Simulation summary

formula	symmetry	theory	theoretical energy gap [eV]	experiment
BaBiO2Cl	Cmcm, No. 63	HSE06 hybrid DFT	4.37	band gap = 3.71 eV (powder, UV-vis diffuse reflectance)